{"compound": "rhombohedral GaAlO3", "space_group": "R-3", "system": "(0001) facet, 17.9 Å thick", "method": "PBE", "calculated band-gap energy [eV]": 3.53, "expt.": "GaAlO3 (alloy, R-3c): band gap = 6.45 eV (film, XPS energy-loss onset)"}
{"compound": "cotunnite-type barium chloride", "system": "(001) facet, 14.0 Å thick", "method": "PBEsol", "calculated band-gap energy [eV]": 5.12}
{"compound": "trigonal ordered InSe0.5S0.5", "space_group": "P-3m1", "system": "2D form, 3-layer", "method": "LDA", "calculated band-gap energy [eV]": 0.84}
{"compound": "ordered Ga0.5Al0.5N", "system": "film, in (100) orientation,, film thickness ca. 10 Å, Miller–Bravais indices {11-20} in the hexagonal parent, Sb substitution at the outermost Al positions", "method": "HSE06@PBE", "calculated band-gap energy [eV]": 3.29}